Simulation summary

We ran DFT-PBEsol on orthorhombic NiGe in Pnma and found that its a-axis length is 5.316 angstrom, its lattice constant b is 3.440 angstrom and its c lattice constant is 5.734 angstrom. In the lab, it shows a = 5.4, b = 3.45, c = 5.85 Å (powder, X-ray diffraction, on the paper's own axes). When monoclinic NiPt3Si4 in Pm is calculated with AM05, the calculated bandgap energy is 0.0 eV. When the epsilon-tantalum(III) nitride(10-10) surface in P-62m (15.1 Å thick) is calculated with DFT-r2SCAN, the workfunction is 3.7 eV. As measured, TaN (phase not stated) has a work function of 4.3 eV (film, approximate, gate metal). We ran DFT (LDA) on monoclinic ordered SnSe1.25S0.75 in Cm and found that its calculated bandgap energy is 0.5 eV. When a neutral As-on-Sb antisite (site 2 of 2) in triclinic As2In3Sb in P1 (24-site supercell, all Δμ = 0 relative to the elemental phases) is calculated with DFT-PBEsol, the ΔE_f is -0.3 eV. When orthorhombic NbO8TaTi2 in Immm is calculated with RPBE, the calculated bandgap energy is 0.0 eV. We ran DFT-PBE on Ag substituting for Mg in MgLu2S4 in I41/amd (1 in 4) (remark: doubtful) and found that its total spin moment per cell is 0.001 Bohr magnetons and its largest on-site spin moment is 0.000 Bohr magnetons. We ran PW91 on rhombohedral ordered Sc0.5Al0.5N in R3m and found that its calculated widest band gap in the vicinity of the Fermi level is 3.062 eV and its calculated occupied-unoccupied gap is 3.062 eV. When the orthorhombic AsNbPTa(100) surface in Imm2 (6.7 Å thick) is calculated with DFT-PBE, the density of states within about 0.2 eV of the Fermi energy is 0.503 states/eV per atom. When the cubic aluminium antimonide(110) surface in F-43m (4.4 Å thick) is calculated with LAK, the electron affinity (EA) is 3.6 eV. In experiments on it, the electron affinity is 3.6 eV (single crystal, (110) face, 300 K). We ran PET-MAD-S 1.6 (machine-learned potential) on a neutral Ga self-interstitial in orthorhombic AlAsGa5Sb5 in Pmm2 (24-site supercell, all Δμ = 0 relative to the elemental phases) and found that its ΔE_f is 1.8 eV. We ran PBE+D3(BJ) on the monoclinic AgCu2Sn(010) surface in P21/m (8.7 Å thick) and found that its density of states within about 0.2 eV of the Fermi energy is 0.301 states/eV per atom. When a sheet of BiSbSeTe2 in C2/m (2 layers) is calculated with HSE06@PBE, the calculated bandgap energy is 0.7 eV. When the (010) surface of Sr3P4 in Fdd2 (4.3 Å film) is calculated with DFT-PBE, the calculated bandgap energy is 1.4 eV. We ran DFT-PBEsol on monoclinic Ga4S5Se2TeTl4 in Pm and found that its hole effective mass (harmonic mean over directions) is 0.482 m₀. When the tetragonal Co2FeNi2(110) surface in I4/mmm (3.5 Å thick) is calculated with DFT-PBE, the net spin moment is 1.6 μ_B/atom.